DFT results

We ran LDA on PdTa2O6 in P42/mnm (remark: doubtful: it includes the strain energy of another functional's geometry) and found that its enthalpy of formation is -2.6 eV/atom.
When HgCu₂SiS₂TeSe in P1, triclinic is calculated with r²SCAN, the electron effective mass is 0.11 m_e.
When AlTlAgNaS₄ in I4̄, tetragonal (with the lattice vectors of CuAgTlAlS₄) is calculated with r²SCAN, the harmonic average of the effective mass of holes over crystal directions is 1.246 m_e.
We ran TASK on CuAl2S3I in Cm (+4.5% uniaxial strain along [100]) and found that its calculated band gap is 2.7 eV.
When InLi₆Ba₂ in P3̄m1, trigonal (uniaxial strain ∥ [0001]: +3%) is calculated with r²SCAN+D3(BJ)-ATM, the average volume per atom is 29 Å³/atom.
We ran evGW0@r²SCAN on ordered Mg₀.₈Zn₀.₂S in R3m, rhombohedral and found that its calculated lowest direct bandgap is 4.681 eV.
We ran HSE06+D3 on CH₃F₂NOS in P1̄, triclinic (+2% (100) biaxial strain, out-of-plane dimension fixed) and found that its calculated band gap is 6.9 eV.
We ran HSE on Ir₃MnO₈ in R3̄m, rhombohedral (uniaxial strain ∥ [112̄0]: +2%) (remark: doubtful: the cells may be in different spin or electronic states, so their differences needn't come from the stated change) and found that its maximum atom-resolved spin moment is 3.430 Bohr magnetons.
When RhScBaO₆ in P3̄1c, trigonal (-3% (0001) biaxial strain, out-of-plane dimension fixed) is calculated with PET-OMat-S (machine-learned potential), the E_strain is 20.10 meV atom⁻¹ and the direction-averaged in-plane stress σ_ip (positive for tension) is -7.162 GPa.
When BaHfAs2O8 in C2/m is calculated with HSE, the unit cell dimension a is 8.729 Å, the lattice parameter b is 5.563 Å, the unit-cell parameter c is 7.979 Å, the mass density is 5.094 g/cc, the average nearest-neighbor distance ⟨d_NN⟩ is 1.800 Å and the interaxial angle β in the conventional cell is 92.67 °.
We ran MACE-MPA-0 (machine-learned potential) on Ni2PbGa2 in P63/mmc (on the lattice of Pt2PbGa2) and found that its B_0 is 37 GPa.
When Rh₃W in P6₃/mmc, hexagonal is calculated with r²SCAN, the unit cell dimension a is 5.465 Å, the unit-cell parameter c is 4.342 Å, the mass density is 14.57 g/cc, the average nearest-neighbor distance ⟨d_NN⟩ is 2.682 Å and the shortest distance between tungsten and a neighbouring atom is 2.682 Å. When it is measured, a = 5.453, c = 4.35 Å (diffraction).
When Pd3In2Sn3 in R-3m is calculated with WC, the D(E) averaged from about 0.2 eV below to about 0.2 eV above E_F is 0.364 states/eV per atom.
When In3GaSe4 in R3m (+2% biaxial strain in the (0001) plane) is calculated with HSE06+D3, the strain perpendicular to the (0001) plane is -0.872 %.
We ran MACE-MPA-0 (machine-learned potential) on Ru₇V in Fm3̄m, cubic and found that its enthalpy of formation is 0.0 eV/atom.
We ran PET-OMat-S (machine-learned potential) on In₈Co in P6̄2m, hexagonal (+1.5% (0001) biaxial strain) and found that its average volume per atom is 25 Å³/atom.